First-principles data

hexagonal tantalum disilicide; LDA (VWN); calculated bandgap energy 0.00 eV [measured: band gap 0 eV (a metal, no gap)]
Ga2SeTe2 [Imm2, No. 44], external pressure of 4 GPa; PET-MAD-S 1.6 (machine-learned potential); volume per atom 26.8 A^3/atom
intermetallic Zr2TaIr [P42/mmc, No. 131]; PET-MAD-S 1.6 (machine-learned potential); GH 39.35 GPa; Hill-averaged Young's modulus 108.0 GPa; elastic constant C11 242.2 GPa; elastic constant C12 85.22 GPa; elastic constant C13 86.29 GPa; elastic constant C33 269.8 GPa
MoNi2Al [P4/mmm]; DFT-r2SCAN; D_calc 8.126 g/cc; ⟨dNN⟩ 2.504 Å; unit cell dimension a 2.682 Å; c-axis lattice parameter 6.830 Å; mean distance d_avg of the 14 nearest atoms from the Ni site 2.713 Å
zinc(II) oxide [P63mc, No. 186], (11-20)-plane biaxial strain: -0.5%; Tersoff (force field); ΔE vs. the undeformed cell 0.308 meV/atom; avg. in-plane stress (+ = tension) -0.705 GPa
sodium indium iodide NaIn2I3 [Immm, No. 71]; MACE-MPA-0 (machine-learned potential); formation enthalpy -0.86 eV/atom
intermetallic Ta3Rh5 [Cmmm, No. 65], (001)-plane biaxial strain: -1.6%; BEEF-vdW; calculated bandgap energy 0.00 eV
intermetallic Mg6Ir2Au [P-3m1, No. 164]; SCAN; electronic DOS in a window of about ±0.2 eV centered on the Fermi energy 0.381 states/eV per atom
SrIrRhB2 [I-4m2]; HSE12s; elastic constant C33 133.5 GPa; elastic constant C44 35.63 GPa; Voigt-Reuss-Hill Poisson ratio ν_VRH 0.216; longitudinal wave speed cL in a polycrystal 5.005 km/s; shear sound speed (polycrystalline) 3.014 km/s; Debye characteristic temperature from elastic data 393.2 K
Sc2MgO4 [R3m]; DFT-PBEsol; formation enthalpy -3.29 eV/atom
cadmium mercury zinc sulfide Cd3HgZn3S7 [R3m, No. 160]; PET-MAD-S 1.6 (machine-learned potential); elastic constant C44 17.28 GPa; Voigt-Reuss-Hill Poisson ratio ν_VRH 0.355; longitudinal wave speed cL in a polycrystal 4.266 km/s; shear sound speed (polycrystalline) 2.023 km/s; Debye characteristic temperature from elastic data 238.7 K
CaZn5O6 [C222]; DFT-PBEsol; calculated bandgap energy 1.17 eV
Mg3Zn3GeSe8 [C2/m, No. 12]; DFT-r2SCAN; formation enthalpy -0.81 eV/atom
NaBrF2 [P63/mmc]; DFT-PBEsol (remark: without LO-TO splitting); maximum zone-center phonon frequency (no LO-TO splitting) 520 cm-1
tungsten dioxydichloride [Pmc21, No. 26]; rVV10; formation enthalpy -1.78 eV/atom [measured: WO2Cl2 (phase not stated): formation enthalpy -791 kJ/mol (single crystal)]
CaCN2 [R-3m]; DFT-r2SCAN; formation enthalpy -1.08 eV/atom [measured: formation enthalpy -83.8 kcal/mol (298 K)]
Sn2Ge3SiN8 [R3m, No. 160], [0001] axis strained uniaxially by +1.5%; DFT-HSE06; calculated bandgap energy 2.61 eV
intermetallic AlPtNiZn [I-4m2, No. 119]; HSE12; electronic DOS in a window of about ±0.2 eV centered on the Fermi energy 0.193 states/eV per atom; mean Fermi velocity ⟨vF⟩ 11.46 10⁵ m/s
tin ditelluride [P-3m1, No. 164]; DFT (LDA); formation enthalpy -0.14 eV/atom
lithium strontium bromide Li2SrBr4 [C2/m, No. 12]; DFT-HSE06; calculated bandgap energy 5.82 eV
diphosphorus triselenide [P-3m1, No. 164]; DFT (LDA); GH 24.35 GPa; Hill-averaged Young's modulus 62.52 GPa; elastic constant C11 137.5 GPa; elastic constant C12 37.07 GPa; elastic constant C13 19.60 GPa; elastic constant C33 54.68 GPa
Mg3ZnSeTe3 [Cm, No. 8]; PET-OMat-S (machine-learned potential); formation enthalpy -0.84 eV/atom
intermetallic Hf2Mn3Ir [R-3m, No. 166], (11-20)-plane biaxial strain: -2%; SevenNet-0 (machine-learned potential) (remark: not the ground state; doubtful: it relaxed to a cell whose proportions differ from the given one's by over 8%; without LO-TO splitting); maximum zone-center phonon frequency (no LO-TO splitting) 314 cm-1
TeSe3O8 [Ama2], -3% uniaxial strain along [010]; r2SCAN+D3(BJ); lowest optical-branch frequency at the BZ center (negative for an imaginary mode) 33.44 cm-1